| Formula | Space group | System | Theory | Remark | Result | measured |
|---|---|---|---|---|---|---|
| ordered Zr0.5Hf0.5S1.5Te0.5 | Cm | - | DFT (LDA) | - | density of electronic states g(E) within roughly 0.4 eV on either side of the Fermi level 0.183 states/eV per atom | - |
| Pt1 Sn1 U1 (10-10) surface | P-62m | 12.6 Å film | DFT-PBEsol | - | mean NN distance 2.794 Å; separation of the film's two opposite outermost atomic planes 10.93 Å; minimum atomic pair distance r_min 2.732 Å | - |
| Co1 Si1 Zr1 (010) surface | Pnma | 3.8 Å film | r²SCAN+rVV10 | - | density of electronic states g(E) within roughly 0.2 eV on either side of the Fermi level 1.012 states/eV per atom | - |
| Cu3 Hf1 Ti1 | P4/nmm | tantalum-on-hafnium substitution, 1 in 8 | r²SCAN+SOC | doubtful: it includes the strain energy of another functional's geometry | substitutional energy 0.78 eV | - |
| Cu2 Ga1 Ge1 La1 | I4mm | neutral vacancy on the copper sublattice, 25-atom cell | r²SCAN+SOC | - | density of electronic states g(E) within roughly 0.4 eV on either side of the Fermi level 0.401 states/eV per atom | - |
| Al1 B1 In2 Sb4 | P1 | neutral vacancy on the indium sublattice (site 1 of 2), 32-atom cell | DFT (r2SCAN) | - | average displacement of first-nearest-neighbor atoms away from the defect site -0.423 Å; maximum displacement of a host atom from its unrelaxed position 0.670 Å | - |
| Ca3 Y1 (001) surface | P4/nmm | 21.5 Å film | HISS | doubtful: it includes the strain energy of another functional's geometry | surface energy per unit area 0.45 J/m2 | - |
| Nb1 O9 Sr3 Ti2 | Cmmm | neutral vacancy on the oxygen sublattice (site 4 of 4), 30-atom cell, from the pure elements | BLYP | doubtful: it includes the strain energy of another functional's geometry | formation energy E_f 6.26 eV | - |
| In1 Mg1 Sc2 | Pmmm | - | DFT (r2SCAN) | - | density of electronic states g(E) within roughly 0.2 eV on either side of the Fermi level 0.830 states/eV per atom; mean Fermi speed 2.740 10⁵ m/s | - |
| Ag1 F12 Ta2 | P-1 | ultrathin sheet, 1 layer | rVV10 | - | density of electronic states g(E) within roughly 0.2 eV on either side of the Fermi level 0.375 states/eV per atom | - |
| Ni1 Si1 Zr1 (100) surface | Imm2 | 5.9 Å film | hybrid DFT (HSE06) | - | vacuum work function 4.11 eV | - |
| WIr3 | Pmmn | (001) surface, 9.6 Å film | r²SCAN+SOC | doubtful: it includes the strain energy of another functional's geometry | surface energy per unit area 2.98 J/m2 | - |
| titanium dioxide-II | - | rhenium-on-titanium substitution, 1 in 8 | mBEEF | - | M_tot per cell 3 Bohr magnetons; largest on-site spin moment 2.255 Bohr magnetons | - |
| Ba1 Ge1 Mg1 | P2_13 | - | DFT-PBEsol | - | atomic volume 31.0 Å3/atom | Ba1 Ge1 Mg1 (P4/nmm): volume = 28.42 Å³/atom (diffraction) |
| β-InSe | P63/mmc | Ta substituting for Se, 1 in 16 | DFT (r2SCAN) | doubtful: it includes the strain energy of another functional's geometry | substitutional energy 5.53 eV | - |
| scheelite-type holmium orthovanadate | - | - | DFT-PBEsol | - | atomic volume 11.6 Å3/atom | HoVO4 (I41/amd): volume = 13.30 Å³/atom (diffraction) |